Simulation summary

At the DFT (PBEsol) level, Co4GeMn2Si [P4/mmm] (1 + 1 superlattice) shows a calculated density of 8.410 g/cm^3, a mean nearest-neighbour (NN) spacing of 2.418 Å, a unit-cell parameter a of 3.960 Å, a length of lattice vector c of 5.620 Å, an average distance between Si and its 8 nearest neighbours of 2.408 Å and an average distance between Ge and its 8 nearest neighbours of 2.448 Å.
According to HSE06 hybrid DFT, scandium nitride (ScN) [P42/mnm] has a volume per atom of 14.8 Å3/atom. Experiment gives ScN (Fm-3m) a volume of 10.94 Å³/atom (diffraction).
At the HSE06 hybrid DFT level, FePTa4 [P4/mcc] shows a theoretical energy gap of 0.00 eV.
At the PET-MAD-S 1.6 (machine-learned potential) level, HfV2As [Cmcm] shows a K_0 of 151 GPa.
According to BEEF-vdW, AlGaMg2Pt2 [P-6m2] (1 + 1 superlattice) has a density of states within about 0.4 eV of the Fermi energy of 0.312 states/eV per atom.
According to r2SCAN meta-GGA, Ba3SSeTe [P2/m] (1 + 1 superlattice) has a hole effective mass (harmonic mean over directions) of 0.533 m₀.
At the MS0 level, BiInO8V2 [P2/c] (2 + 2 superlattice) (remark: doubtful: it includes the strain energy of another functional's geometry) shows an E_f of -2.07 eV atom⁻¹.
According to r2SCAN meta-GGA, Al3IrRh2 [P4/mmm] has a volume per atom of 13.3 Å3/atom.
At the SevenNet-0 (machine-learned potential) level, Bi2NbTaTi2 [P21/m] (2 + 2 superlattice) shows a K_0 of 108 GPa.
According to HSE06 hybrid DFT, AuCaCuSn2 [P2/m] (1 + 1 superlattice) has a theoretical energy gap of 0.00 eV.
According to MACE-MPA-0 (machine-learned potential), tetragonal chromium monoboride [I41/amd] has a volume per atom of 8.2 Å3/atom. In the lab, CrB (Cmcm) shows a volume of 8.50 Å³/atom (diffraction).
According to MACE-MPA-0 (machine-learned potential), Ca2Co2SiSn [P4mm] (1 + 1 superlattice) has a volume per atom of 20.1 Å3/atom.